First-principles data

Formula & Space group & System & Method & Remark & Result & observed \\
\hline
tetragonal B₂AsP & No. 122 & gap: HSE06, wavelength: 589, thickness: 500 & an independent-particle absorption spectrum (r²SCAN+rVV10, shifted to HSE06's gap) & - & calculated optical absorption edge minus bandgap 2.00 eV; RI at 589 nm 3.07; birefringence (λ = 589 nm) 0.009 & - \\
CoNi2Ga3 & P-3m1 & - & r2SCAN & - & density 8.91 g/cm3; formation energy with respect to competing phases 59 meV atom⁻¹; cohesive energy of the solid 4.05 eV/atom; electronic density of states at the Fermi level N(E_F) 0.34 per eV per atom & - \\
TlPbLaF6 & Imm2 & element: F, temperature: 800, vacancies: 0 & PET-MAD corrected by r²SCAN, by classical dynamics & - & log₁₀ D*_F (800 K, perfect crystal, MD with DFT-corrected potential, value or upper limit) -5.01 cm²/s; log₁₀ of the 800 K F ionic conductivity σ (defect-free lattice, may be an upper limit) -0.04 log₁₀ of S/cm; E_a for F diffusion (perfect lattice, DFT-corrected MLIP-MD) 0.26 eV & - \\
monoclinic Ca₂RhSi₂ & No. 12 & (201̄) surface & r2SCAN & - & work function Φ 2.32 eV & - \\
lithium-doped ZnO with a dopant concentration of 10^18.3 cm⁻³, grown at 1300 °C and anion share 1 & - & - & VASP (PBEsol) & - & Fermi level E_F at T = 300 K 0.162 eV; acceptor level above the valence band maximum 0.234 eV; decimal logarithm of the compensation charge density in cm⁻³ 12.57; log₁₀(solubility/cm⁻³) 21.48; supersaturation in energy terms -1.53 eV & - \\
AlB2-type titanium diboride & - & - & r2SCAN & - & cell volume per atom 8.5 Å³ per atom & volume 8.55 Å³/atom (diffraction) \\
Si(111) terminated with 2/3 I and 1/3 OH under +3% strain & - & - & our DFT code (LDA) & - & E_graft -0.703 eV per site; ionisation energy 5.06 eV & - \\
B2 SmRh & - & (211) surface & PBE & - & work function Φ 3.00 eV & - \\
cubic LaRu & No. 221 & (210) surface & PBE & - & γ_surf 0.37 J m⁻² & - \\
rhombohedral SrCaNi₄ & No. 166 & - & r2SCAN & the magnetic order is undecided & net spin moment 0.11 μB per atom & - \\
tetragonal LuAsSe & No. 129 & - & r²SCAN+rVV10 & - & formation energy -1.55 eV/atom & - \\
CsCl-type MgRh & - & - & r2SCAN & - & density 7.17 g/cm3; formation energy with respect to competing phases -62 meV atom⁻¹; cohesive energy of the solid 4.04 eV/atom; electronic density of states at the Fermi level N(E_F) 0.45 per eV per atom & - \\
orthorhombic boron thiophosphate & No. 23 & - & r²SCAN+rVV10 & - & bulk modulus B_0 20 GPa & - \\
cubic double perovskite strontium aluminum tantalate & - & ion: Cu, by: interstitial, directions: 1 & r²SCAN (on a learned potential's structures, which DFT didn't relax again where its forces were small, with any size correction from that potential's own relaxations) & - & Cu interstitial migration energy E_m 1.35 eV & - \\
cadmium in Al₄Ga₃₂N₃₆ & - & - & VASP (HSE06 on PBE+U geometries) & - & log10 hole capture coefficient -8.38 cm³/s; radiative electron trapping coefficient 0.463 10⁻¹³ cm³/s & - \\
tetragonal CmNiSi₃ & No. 107 & - & r2SCAN & - & density 8.13 g/cm3; formation energy with respect to competing phases 45 meV atom⁻¹; cohesive energy of the solid 5.08 eV/atom; electronic density of states at the Fermi level N(E_F) 0.23 per eV per atom & - \\